Computed values

[DFT-PBEsol] hexagonal Ti3Co3SiGe2 (#174): magnetic moment = 0.02 μB per atom
[DFT-PBEsol] B2 CoFe(110) surface (#221), 4.0 Å film: magnetic moment = 2.24 μB per atom
[DFT-PBEsol] orthorhombic HfVO4(010) surface (#65), 13.2 Å film: magnetic moment = 0.17 μB per atom
[DFT (LDA)] FeB-type manganese monoboride(001) surface (#62), 6.1 Å film: magnetic moment = 0.84 μB per atom
[DFT-PBEsol] beta-MnO2 (P42/mnm), (100) surface, 6.7 Å film (remark: not the ground state): magnetic moment = 1.00 μB per atom
[DFT-r2SCAN] trigonal Mn3Ni6InGa2 (#164): magnetic moment = 1.22 μB per atom
[HSE06+D3(BJ)-ATM] orthorhombic CsErSe3S (#39) (remark: not the ground state): magnetic moment = 0.50 μB per atom
[DFT-PBEsol] Fe (Fm-3m) (remark: doubtful): magnetic moment = 0.00 μB per atom [experiment: Fe (bcc, Im-3m): saturation moment per atom 2.2 μB]
[DFT-PBEsol] monoclinic Co4Pd3 (#12): magnetic moment = 1.15 μB per atom
[DFT-PBE] Fe2Ni, (10-10) film, about 10 Å thick ({211} on the underlying cubic axes), with Al for the outermost Fe: magnetic moment = 1.07 μB per atom
[DFT-r2SCAN] alpha-cobalt(0001) surface, 6.0 Å film: magnetic moment = 1.85 μB per atom
[DFT-PBE] nickel, slab cut parallel to the (111) plane, about 10 Å thick, with Fe for the outermost Ni: magnetic moment = 1.41 μB per atom
[PBE+D3(BJ)] ScVTe10 (Amm2): magnetic moment = 0.07 μB per atom
[DFT (LDA)] beta-iron monoboride(001) surface (#62), 6.0 Å film: magnetic moment = 0.85 μB per atom
[DFT-r2SCAN] rhombohedral copper chromium diselenide(11-20) surface (#160), 5.5 Å film: magnetic moment = 0.75 μB per atom
[WC] tetragonal Sr2ZrRuO6 (#123): magnetic moment = 0.14 μB per atom